Computed values

Ga3Li [Pm-3m, No. 221] / DFT-PBEsol (remark: doubtful) / average electron speed at the Fermi level 12.67 10⁵ m/s
CoDy2K3Rb [Cmcm, No. 63] / DFT-PBE / atomic volume 52 Å³ per atom
Al2Cu5Ni [R-3m, No. 166] / PET-OMat-S (machine-learned potential) / formation energy -0.2 eV atom⁻¹
thortveitite-type O7Si2Y2, +1.12% shear strain between [010] and [100] / DFT (r2SCAN) (remark: doubtful: the differences between the cells may be largely numerical noise or rounding) / me* 0.52 mₑ
rutile-type F2Zn, +2.25% shear strain between [001] and [100] / DFT-PBE / average nearest-neighbor distance ⟨dNN⟩ 2.058 Å / shortest center-to-vertex distance in the F coordination polyhedron 2.058 Å / distance from fluorine to the furthest atom in its first coordination sphere 2.082 Å
N2TaW [P-6m2, No. 187] / rev-vdW-DF2 / DOS near EF (about ±0.2 eV) 0.411 states/eV per atom / average electron speed at the Fermi level 5.636 10⁵ m/s
La2Sb [I4/mmm, No. 139], +2% biaxial strain in the (001) plane / PET-OMat-S (machine-learned potential) / strain energy 6.048 meV/atom / mean in-plane stress (negative in compression) 1.421 GPa
Li2NbSe6V [P4/m, No. 83], on the lattice of Li2TaNbSe6 / DFT-PBEsol / DOS near EF (about ±0.2 eV) 0.438 states/eV per atom / spin polarization around the Fermi energy 9.26 % / largest atomic spin magnetic moment 0.205 Bohr magnetons
CaFeO6SrTi [F-43m, No. 216] / DFT-PBE / magnetic moment 0.2 Bohr magnetons per atom
BiIn [P6_3/mmc, No. 194] / DFT-PBEsol (remark: doubtful) / DOS near EF (about ±0.2 eV) 0.611 states/eV per atom
ZnGePSb [I212121], on the lattice of ZnSnPSb / DFT-PBEsol / average nearest-neighbor distance ⟨dNN⟩ 2.526 Å / ⟨d⟩ from the Ge site to its 4 NNs 2.581 Å
Sn2GeC [I212121] / PET-OMat-S (machine-learned potential) / atomic volume 22 Å³ per atom
α-Si3N4 [P31c] / DFT (r2SCAN) / calculated VBM–CBM gap 5.3 eV; vs experiment: optical gap = 5.6 eV (powder, diffuse reflectance edge)
GePSe3 [P2_1/c, No. 14] / PET-OMAD-S (machine-learned potential) / atomic volume 23 Å³ per atom
AgKS6Ta2 [Cmmm, No. 65] / PET-MAD-S 1.6 (machine-learned potential) / atomic volume 21 Å³ per atom
Ga3AlN4 [P3m1], +1.6% uniaxial strain along [0001] / PBEsol+D3 / orientationally averaged effective hole mass (harmonic average) 0.488 mₑ / strain energy 3.124 meV/atom / tension-positive uniaxial stress 5.678 GPa
GaVC2 [P3m1], +3.6% biaxial strain in the (0001) plane / DFT (r2SCAN) / DOS near EF (about ±0.2 eV) 0.283 states/eV per atom
Co4GeSi3 [P2_1, No. 4] / DFT (r2SCAN) / DOS near EF (about ±0.4 eV) 0.340 states/eV per atom
TeZn, -2% biaxial strain in the (110) plane / DFT (LDA) / atomic volume 27 Å³ per atom; vs experiment: unstrained TeZn (F-43m): volume = 28.08 Å³/atom (diffraction)
cubic F2Sr [Fm-3m, No. 225], at 6 GPa / hybrid DFT (HSE06) / calculated minimum direct energy gap 9.370 eV
BaO6SrTi2 [Pmm2, No. 25] / DFT-PBE / volumetric mass density 5.392 g/cc / average nearest-neighbor distance ⟨dNN⟩ 2.062 Å
Cd4SSeTe2 [R3m] / PET-OMat-S+D3(BJ) (machine-learned potential) / single-crystal elastic constant C44 11.45 GPa
Si2SrY2 [P4mm, No. 99] / TASK / orientationally averaged effective hole mass (harmonic average) 0.546 mₑ
FeS2 [Pnnm, No. 58], on the lattice of FeSe2 / HSE03 / calculated minimum direct energy gap 2.417 eV